Calculated properties

According to r2SCAN, As₄BeMgSi₂ [#121] (remark: without LO-TO splitting) has a highest Γ-point phonon frequency of 500 cm^-1. At the PBEsol level, β-cristobalite silica [#122] ((110) in-plane biaxial strain of +1.5%) (remark: without LO-TO splitting) shows a highest Γ-point phonon frequency of 1109 cm^-1. In experiments on unstrained SiO2 (rutile (stishovite), P42/mnm), the highest zone-centre phonon is 967 cm⁻¹ (Raman scattering).